Computed values

| formula | symmetry | system | experiment | theory | remark | volume [Å³ per atom] |
|---|---|---|---|---|---|---|
| Ge₆S₃Se₂Te | Cm | under biaxial strain of -1.2% in the (001) plane | - | PBEsol | - | 21.2 |
| L12 TaCo₃ | Pm3̄m | +3% uniaxial strain parallel to [111] | unstrained TaCo3 (Pm-3m): volume = 12.36 Å³/atom (diffraction) | PBEsol | - | 11.7 |
| Ca2WInO6 | Fm-3m | - | - | TM | - | 13.2 |
| Y₂CrAlO₆ | P4/mmm | - | - | AM05 | not the ground state | 10.4 |